First-principles data

## rhombohedral VB<sub>3</sub> [R-3m, rhombohedral]
r2SCAN+rVV10 results
electronic DOS in a window of about ±0.2 eV centered on the Fermi energy: 0.332 states/eV per atom

## MoAl5 [Amm2]
HSE results
electronic DOS in a window of about ±0.2 eV centered on the Fermi energy: 0.367 states/eV per atom

## tetragonal Sc<sub>3</sub>RhGa<sub>2</sub> [P4/mmm, tetragonal]
mBEEF results
remark: doubtful: the cell isn't fully relaxed
electronic DOS in a window of about ±0.2 eV centered on the Fermi energy: 0.455 states/eV per atom

## trigonal Hf<sub>6</sub>N<sub>2</sub>O [P-31m, trigonal], at 5 gigapascals
HSE results
electronic DOS in a window of about ±0.2 eV centered on the Fermi energy: 0.497 states/eV per atom

## trigonal ZrMo<sub>2</sub>SiC<sub>4</sub> [P3m1, trigonal], -1% (10-10) biaxial strain
r2SCAN-L results
electronic DOS in a window of about ±0.2 eV centered on the Fermi energy: 0.341 states/eV per atom

## Ta2VRh [P4/mmm]
HSE12 results
electronic DOS in a window of about ±0.2 eV centered on the Fermi energy: 0.585 states/eV per atom
average electron speed at the Fermi level: 4.344 10⁵ m/s

## rhombohedral lanthanum iron oxide
vdW-DF-cx results
electronic DOS in a window of about ±0.2 eV centered on the Fermi energy: 0.535 states/eV per atom
spin polarisation of the electronic states near the Fermi level: -64.49 %
maximum local spin moment: 2.543 μ_B
experimental value: LaFeO3 (Pnma): ordered moment = 4 μB (for Fe, 290 K, neutron powder diffraction)

## LaPtAuIn [R3m]
GGA-PBEsol results
electronic DOS in a window of about ±0.2 eV centered on the Fermi energy: 0.549 states/eV per atom
average electron speed at the Fermi level: 5.996 10⁵ m/s
VRH shear modulus G: 28.78 GPa
Hill Young's modulus E<sub>H</sub>: 77.98 GPa
elastic modulus C<sub>11</sub>: 146.9 GPa
elastic modulus C<sub>12</sub>: 94.06 GPa

## Sr2ZnCd3Pb2Si2 [C2]
GGA-PBEsol results
electronic DOS in a window of about ±0.2 eV centered on the Fermi energy: 0.377 states/eV per atom

## tetragonal BeHgPb<sub>2</sub>As<sub>4</sub> [I-42m, tetragonal]
HSEsol results
electronic DOS in a window of about ±0.2 eV centered on the Fermi energy: 0.056 states/eV per atom

## Ba3AlO [Pm-3m], on the lattice of Ba3InO
rMS-RPBEl results
electronic DOS in a window of about ±0.2 eV centered on the Fermi energy: 1.013 states/eV per atom

## orthorhombic La<sub>2</sub>TaNb<sub>3</sub>Rh<sub>4</sub> [C222, orthorhombic]
GGA-PBEsol results
electronic DOS in a window of about ±0.2 eV centered on the Fermi energy: 0.643 states/eV per atom
VRH shear modulus G: 46.51 GPa
Hill Young's modulus E<sub>H</sub>: 125.5 GPa
ν<sub>H</sub>: 0.349
longitudinal sound speed in the polycrystalline material: 4.641 km/s
polycrystalline shear wave velocity: 2.234 km/s

## tetragonal TiNb<sub>2</sub>Cr [P4/mmm, tetragonal], lattice fixed to that of TiV<sub>2</sub>Cr
GGA-PBEsol results
electronic DOS in a window of about ±0.2 eV centered on the Fermi energy: 1.183 states/eV per atom
average electron speed at the Fermi level: 4.345 10⁵ m/s

## orthorhombic HfV<sub>5</sub> [Cmmm, orthorhombic], lattice fixed to that of NbV<sub>5</sub>
GGA-PBEsol results
electronic DOS in a window of about ±0.2 eV centered on the Fermi energy: 1.653 states/eV per atom
polarization-averaged intraband plasma energy: 5.615 eV
direction-averaged ρλ: 5.311 10⁻¹⁶ Ω m²

## cubic ZrNiCu<sub>4</sub> [F-43m, cubic]
DFT-LDA results
electronic DOS in a window of about ±0.2 eV centered on the Fermi energy: 0.433 states/eV per atom

## TiCoAgCu [P4mm], at 6 GPa
r2SCAN+rVV10 results
electronic DOS in a window of about ±0.2 eV centered on the Fermi energy: 0.857 states/eV per atom
average electron speed at the Fermi level: 2.322 10⁵ m/s

## tetragonal LaScPt<sub>2</sub>Zn [I-4m2, tetragonal], +1.5% (001) biaxial strain
r²SCAN results
electronic DOS in a window of about ±0.2 eV centered on the Fermi energy: 0.697 states/eV per atom
strain energy per atom: 3.595 meV per atom
⟨σ<sub>∥</sub>⟩ (tension positive): 1.794 GPa

## orthorhombic Nb<sub>5</sub>Cr [Cmmm, orthorhombic]
r2SCAN-L results
electronic DOS in a window of about ±0.2 eV centered on the Fermi energy: 1.322 states/eV per atom

## orthorhombic LaTiC [Pmmn, orthorhombic]
SG4 results
electronic DOS in a window of about ±0.2 eV centered on the Fermi energy: 1.018 states/eV per atom

## orthorhombic TiTaMoAl [Pmmm, orthorhombic]
r²SCAN results
electronic DOS in a window of about ±0.2 eV centered on the Fermi energy: 0.815 states/eV per atom
average electron speed at the Fermi level: 3.364 10⁵ m/s
polarization-averaged intraband plasma energy: 4.353 eV
direction-averaged ρλ: 10.61 10⁻¹⁶ Ω m²

## orthorhombic Cd<sub>2</sub>SeTe [Pmmn, orthorhombic]
HSE results
electronic DOS in a window of about ±0.2 eV centered on the Fermi energy: 0.023 states/eV per atom

## rhombohedral CaCu<sub>2</sub>Sn [R-3m, rhombohedral]
HSE results
electronic DOS in a window of about ±0.2 eV centered on the Fermi energy: 0.186 states/eV per atom
VRH shear modulus G: 28.79 GPa
Hill Young's modulus E<sub>H</sub>: 72.52 GPa
elastic modulus C<sub>11</sub>: 140.7 GPa
elastic modulus C<sub>12</sub>: 54.42 GPa
elastic modulus C<sub>13</sub>: 18.63 GPa

## tetragonal V<sub>3</sub>Zn [P4/mmm, tetragonal]
AM05 results
electronic DOS in a window of about ±0.2 eV centered on the Fermi energy: 0.938 states/eV per atom
average electron speed at the Fermi level: 2.658 10⁵ m/s

## rhombohedral zirconium(IV) telluride [R-3m, rhombohedral], at 1.5 gigapascals
SCAN+rVV10 results
electronic DOS in a window of about ±0.2 eV centered on the Fermi energy: 0.261 states/eV per atom
average electron speed at the Fermi level: 5.156 10⁵ m/s